Within DFT (r2SCAN), Li₂MnH₄ [Fd3̄m] is found to have a maximum on-site magnetic moment of 3.42 Bohr magnetons, a J_s of 0.00 T and an energy by which FM order is favored over the best competing order of -288 meV per magnetic atom. Within DFT-PBE, EuNi₂Si₂ [I4/mmm] is found to have a maximum on-site magnetic moment of 6.57 Bohr magnetons, a J_s of 0.00 T, a modulus of the electron spin polarization P(E_F) of 0.0 % and an energy by which FM order is favored over the best competing order of -17 meV per magnetic atom. GdMn₄Al₈ [I4/mmm] was studied in DFT (r2SCAN) (remark: the magnetic order is undecided), where its maximum on-site magnetic moment equals 7.23 Bohr magnetons, its J_s equals 0.22 T, its modulus of the electron spin polarization P(E_F) equals 46 % and its energy by which FM order is favored over the best competing order equals -33 meV per magnetic atom. Within DFT (r2SCAN), Ba2Mn2CuAlP4 [Pccm] is found to have a maximum on-site magnetic moment of 3.67 Bohr magnetons, a J_s of 0.00 T and an energy by which FM order is favored over the best competing order of -524 meV per magnetic atom. Within r²SCAN+U+rVV10, Mn₂O(OH)₃ [C2/m] (remark: the magnetic order is undecided) is found to have a maximum on-site magnetic moment of 4.17 Bohr magnetons, a J_s of 0.00 T and an energy by which FM order is favored over the best competing order of -9 meV per magnetic atom. LiFe₄As₄ [P4mm] was studied in DFT (r2SCAN), where its maximum on-site magnetic moment equals 2.85 Bohr magnetons, its J_s equals 0.00 T, its modulus of the electron spin polarization P(E_F) equals 0.0 % and its energy by which FM order is favored over the best competing order equals -138 meV per magnetic atom. Within r²SCAN+U, Ba₂CrO₃ [Immm] is found to have a maximum on-site magnetic moment of 2.87 Bohr magnetons, a J_s of 0.00 T and an energy by which FM order is favored over the best competing order of -129 meV per magnetic atom. Gd₂NiRh [Fm3̄m] was studied in DFT (r2SCAN), where its maximum on-site magnetic moment equals 7.09 Bohr magnetons, its J_s equals 2.07 T, its modulus of the electron spin polarization P(E_F) equals 20 % and its energy by which FM order is favored over the best competing order equals 5 meV per magnetic atom. Within DFT (r2SCAN), Gd₂Ni [I4/mcm] is found to have a maximum on-site magnetic moment of 7.35 Bohr magnetons, a J_s of 2.52 T, a modulus of the electron spin polarization P(E_F) of 33 % and an energy by which FM order is favored over the best competing order of 45 meV per magnetic atom. copper chromite [P2₁/c] was studied in PBE+U, where its maximum on-site magnetic moment equals 2.46 Bohr magnetons, its J_s equals 0.82 T and its energy by which FM order is favored over the best competing order equals 37 meV per magnetic atom. When CuCr2O4 (Fddd) is measured, the ordered moment is 2.61 μB (for Cr, 2 K, neutron powder diffraction). When CuCr2O4 (tetragonally distorted normal spinel, I41/amd) is measured, the saturation moment per atom is 0.071 μB. Within DFT (r2SCAN), KIrBr2F4 [C2/c] is found to have a maximum on-site magnetic moment of 0.76 Bohr magnetons, a J_s of 0.00 T and an energy by which FM order is favored over the best competing order of -12 meV per magnetic atom. Within r²SCAN+U, Sr₂BiFeO₆ [Fm3̄m] is found to have a maximum on-site magnetic moment of 3.91 Bohr magnetons, a J_s of 0.00 T and an energy by which FM order is favored over the best competing order of -132 meV per magnetic atom. Within r²SCAN+rVV10, K₂AgVCl₆ [C2/m] (remark: the magnetic order is undecided) is found to have a maximum on-site magnetic moment of 1.74 Bohr magnetons, a J_s of 0.09 T and an energy by which FM order is favored over the best competing order of 0.0 meV per magnetic atom. Within DFT (r2SCAN), K3CuO3 [P63/m] (remark: the magnetic order is undecided) is found to have a maximum on-site magnetic moment of 0.77 Bohr magnetons, a J_s of 0.17 T and an energy by which FM order is favored over the best competing order of 0.0 meV per magnetic atom. Ni2Mn5O12 [P-1] was studied in DFT-PBE, where its maximum on-site magnetic moment equals 2.36 Bohr magnetons, its J_s equals 0.67 T and its energy by which FM order is favored over the best competing order equals -111.8 meV per magnetic atom. Within DFT-PBE, AuIrF8 [P21] is found to have a maximum on-site magnetic moment of 1.11 Bohr magnetons, a J_s of 0.00 T, a modulus of the electron spin polarization P(E_F) of 0.0 % and an energy by which FM order is favored over the best competing order of -1 meV per magnetic atom. Within DFT (r2SCAN), YbPt [Cmcm] is found to have a maximum on-site magnetic moment of 0.38 Bohr magnetons, a J_s of 0.00 T, a modulus of the electron spin polarization P(E_F) of 0.0 % and an energy by which FM order is favored over the best competing order of 0.0 meV per magnetic atom. Within r²SCAN+U, nickel ferrite [Imma] is found to have a maximum on-site magnetic moment of 3.96 Bohr magnetons. In the lab, NiFe2O4 (inverse spinel, Fd-3m) shows an ordered moment of 4.86 μB (for Fe, tetrahedral A site, neutron diffraction). Ni₇O₈ [Fm3̄m] was studied in PBE+U, where its maximum on-site magnetic moment equals 1.69 Bohr magnetons, its J_s equals 0.00 T and its energy by which FM order is favored over the best competing order equals -81 meV per magnetic atom. Within r²SCAN+U+rVV10, CrThO₄ [I4₁/amd] is found to have a maximum on-site magnetic moment of 1.50 Bohr magnetons, a J_s of 0.00 T and an energy by which FM order is favored over the best competing order of -2 meV per magnetic atom. Within r²SCAN+rVV10, Rb₂ReCl₆ [Fm3̄m] is found to have a maximum on-site magnetic moment of 1.82 Bohr magnetons, a J_s of 0.00 T and an energy by which FM order is favored over the best competing order of -13 meV per magnetic atom. SrEuSe₂ [P3̄m1] was studied in DFT (r2SCAN), where its maximum on-site magnetic moment equals 6.89 Bohr magnetons, its J_s equals 0.67 T and its energy by which FM order is favored over the best competing order equals 1 meV per magnetic atom. Within r²SCAN+U, RbBiFe₂O₅ [P2/c] is found to have a maximum on-site magnetic moment of 3.68 Bohr magnetons, a J_s of 0.00 T and an energy by which FM order is favored over the best competing order of -270 meV per magnetic atom. NaBaFe₂O₆ [P1] was studied in DFT (r2SCAN) (remark: the magnetic order is undecided), where its maximum on-site magnetic moment equals 3.20 Bohr magnetons, its J_s equals 0.07 T, its modulus of the electron spin polarization P(E_F) equals 5 % and its energy by which FM order is favored over the best competing order equals -2.1 meV per magnetic atom.